First-principles data

## berlinite (aluminium orthophosphate), +0.8% biaxial strain in the (0001) plane
PBE0@PBE results
theoretical band-gap energy: 8.3 eV
expt.: unstrained AlPO4 (phase not stated): optical gap = 8.1 eV

## cubic titanium disulphide (TiS2) (Fd-3m, #227), on the lattice of MnS2
LDA results
theoretical band-gap energy: 0.0 eV
expt.: TiS2 (P-3m1): band gap = 0.3 eV (give or take 0.1, an indirect gap, at an unstated temperature, by angle-resolved photoemission, on a nearly stoichiometric sample)

## CuAu-ordered GaP0.5As0.5 (P-4m2, #115)
PBEsol results
theoretical band-gap energy: 0.7 eV
expt.: GaP0.5As0.5 (alloy, F-43m): band gap = 2.0 eV (300 K)

## trigonal ordered PtSe1.25Te0.75 (P3m1, #156)
r²SCAN results
theoretical band-gap energy: 0.0 eV

## hexagonal AlB7P8 (P-6m2, #187), at 4 GPa
rev-vdW-DF2 results
theoretical band-gap energy: 0.0 eV

## tetragonal Pb2SbVO6 (P4/mmm, #123)
HSE06 results
theoretical band-gap energy: 0.0 eV

## cubic rubidium bromide (RbBr) (Pm-3m, #221), -1% biaxial strain in the (001) plane
LDA (VWN) results
theoretical band-gap energy: 4.1 eV
expt.: unstrained RbBr (Fm-3m): optical gap = 6.6 eV (lowest absorption peak)

## Ba2SnTiO6 (P4/mmm), started as Pmm2
PBE results
theoretical band-gap energy: 2.2 eV

## rhombohedral BiAlO3 (R3c, #161), at 2.5 GPa
optB88-vdW results
theoretical band-gap energy: 2.9 eV

## cubic Sr2SnPbO6 (Fm-3m, #225)
PBE0 results
theoretical band-gap energy: 2.0 eV

## monoclinic Pb2Hg2SeTe3 (Cm, #8)
HSE06@PBE results
theoretical band-gap energy: 1.2 eV

## trigonal Ga2CS (P3m1, #156)
PBE results
theoretical band-gap energy: 1.2 eV